Simulation summary

La2CoNiO6 in R-3 was studied in r²SCAN, where its maximum site-projected spin moment equals 1.500 μ_B.

tetragonal PbVO3 (+1.5% (001) biaxial strain) was studied in PBE, where its maximum site-projected spin moment equals 0.928 μ_B.

K3CrF7 in #127 (ferromagnetically ordered) was studied in PBE, where its maximum site-projected spin moment equals 1.875 μ_B.

Within PBEsol+U, Ba3PbMn4O12 in #164 (remark: not the ground state) is found to have a maximum site-projected spin moment of 2.888 μ_B.

manganese monoxide in #119 was studied in PBE+U, where its maximum site-projected spin moment equals 4.423 μ_B. Measurements on MnO (Fm-3m) find an ordered moment of 5 μB (for Mn, neutron diffraction).

Within HSE03, FePb2TaO6 in #225 (remark: not the ground state) is found to have a maximum site-projected spin moment of 4.241 μ_B. Measurements on FePb2TaO6 (alloy, R3m) find an ordered moment of 3.08 μB (for Fe, 10 K, neutron powder diffraction).

K3FeTi7O17 in #8 was studied in PBE+U, where its maximum site-projected spin moment equals 4.300 μ_B.

A 2D sheet of MnBiSbSe4 was studied in SCAN, where its maximum site-projected spin moment equals 4.313 μ_B.